Computed values

formula; symmetry; case; method; calculated band gap [eV]; expt.
SnPt3S8; P2/m; sheet, N = 3 layers; HSE06+D3; 2.08; -
AgScO2; C2/m; -; HISS; 4.26; AgScO2 (R-3m): optical gap 3.8 eV (powder, diffuse reflectance)
Lu2SnTe; I-42d; -; HSE06; 0.78; -
Hf2CBi; P63/mmc; (11-20)-oriented surface, 5.1 Å thick; r²SCAN; 0.00; -
Ni3Cu; R-3m; (11-20)-oriented surface, 7.4 Å thick; HSE06; 0.00; -
A15 Ta3Sn; -; -; r2SCAN+SOC; 0.00; band gap 0 eV (A15, a metal, no gap)
SrPb2Te2Se; C2; -; HSE06; 1.66; -
BaSrH2Br4; Pm; -; HSE06; 5.83; -